At the PBE+D3(BJ) level, 2H-molybdenum diselenide (biaxially strained by +3% in the (0001) plane) shows a cell parameter a of 3.377 Å and a length of lattice vector c of 12.57 Å. Experimentally, unstrained MoSe2 (P63/mmc) has a = 3.292, c = 12.936 Å (X-ray diffraction). At the PET-OMat-S (machine-learned potential) level, a Ge_Al center (site 2 of 2) in GaAl2N3 (P63mc, no. 186) (1 in every 16 substituted) shows a substitution energy E_sub of 3.13 eV. At the SevenNet-l3i5 (machine-learned potential) level, Ta3Mo3N4 (P4mm, no. 99) shows an atomic volume of 11.8 Å³/atom. At the DFT-PBE level, a neutral Cd-on-Ga antisite in spinel CdGa2O4 (Fd-3m) (28-atom cell) (remark: doubtful: the moment doesn't fit the electron count, so bands are partly filled on this k-mesh) shows a total magnetization of the cell of 0.760 μ_B and a largest on-site spin moment of 0.128 μ_B. At the AM05 level, a neutral Vac_F center (next to 1 Fe and 2 Ni) in FeNiF4 (Cmmm, no. 65) (periodic cell with 24 atoms) (remark: doubtful: the moment doesn't fit the electron count, so bands are partly filled on this k-mesh) shows a total magnetization of the cell of 10.15 μ_B and a largest on-site spin moment of 3.689 μ_B. According to DFT-r2SCAN, Sc3In2N5 (C2/m, no. 12) has a formation energy per atom of -1.25 eV/atom. At the DFT-PBEsol level, the (010) B27 titanium monosilicide surface (thickness t = 7.2 Å) shows a work function of 4.01 eV. According to DFT-PBE, the (010) Pt2GeSi surface (P21/m, no. 11) (thickness t = 5.5 Å) has a work function of 4.73 eV. According to PET-OMAD-S (machine-learned potential), a vanadium substitutional on Ta in TaNbCr4 (F-43m, no. 216) (1 in every 4 substituted) has a substitution energy E_sub of 0.46 eV. According to PET-OMAD-S (machine-learned potential), a neutral Vac_Hf center (site 1 of 2) in Hf4ZrN5 (R-3m, no. 166) (30-atom simulation cell, with respect to the elemental phases) has a defect formation enthalpy ΔHf of 2.39 eV. At the DFT-PBEsol level, the (11-20) TiWC surface (P3m1, no. 156) (thickness t = 4.5 Å) shows an E_surf of 3.52 J/m^2. At the DFT (LDA) level, HgMgS2 (P3m1, no. 156) shows a calculated electronic band gap of 0.58 eV.